Simulation summary

cubic Ti2VN4 [Fd-3m] / DFT-r2SCAN / atomic volume 10.4 Å³/atom
orthorhombic Cr3SiP2 [Pnma] / DFT-r2SCAN / atomic volume 13.9 Å³/atom
cubic Ca2RuH6 [Fm-3m] / DFT-r2SCAN / atomic volume 10.3 Å³/atom
cubic In3MoO6 [Ia-3] / DFT-r2SCAN / atomic volume 12.9 Å³/atom
rhombohedral Zn2HfO4 [R-3m] / DFT-r2SCAN / atomic volume 11.5 Å³/atom
rhombohedral CrRhO3 [R3c] / r2SCAN+U / atomic volume 10.2 Å³/atom
tetragonal PrAsSe [P4/nmm] / DFT-r2SCAN / atomic volume 24.7 Å³/atom
monoclinic BaMnTaN3 [P2_1/c] / DFT-r2SCAN / atomic volume 16.1 Å³/atom
SrMo2O4 [P4/mmm] / DFT-r2SCAN / atomic volume 12.3 Å³/atom
tetragonal Co3Rh4ZnAl4 [P4/mmm] / DFT-r2SCAN / atomic volume 12.7 Å³/atom
Be3As2 [Ia-3] / DFT-r2SCAN / atomic volume 14.9 Å³/atom
monoclinic YNbO4 [P2/c] / DFT-r2SCAN / atomic volume 12.2 Å³/atom; vs experiment: YNbO4 (C2/c): volume 12.36 Å³/atom (diffraction)